Compound; Symmetry; measured; Functional; E_f [eV/atom]
CoGa3; P42/mnm, #136; formation enthalpy = -117.6 kJ/mol (powder, 298 K, direct synthesis calorimetry); BLYP; -0.16
Yb2CdS4; Fd-3m; -; BEEF-vdW; -1.36
A15 V3Ir; Pm-3n; -; OFR2; -0.53
CuHg(SeO3)2; P21/c, #14; -; r2SCAN+rVV10, corrected for spin-orbit coupling; -0.78
pyrite-type RuO2; -; RuO2 (P42/mnm): formation enthalpy = -313.5 kJ/mol (298.15 K, solid-electrolyte emf with measured heat capacities); MS2; -1.07
FeSi-type OsSi; P213; formation enthalpy = -65.2 kJ/mol (298 K); r2SCAN0; -0.60
BeAl2O4; Pnma; formation enthalpy = -2301 kJ/mol (298 K, Kubaschewski's thermochemical tables); SCAN; -3.29
Pb2VO2(SeO3)2Cl; P21, #4; -; revTPSS; -1.31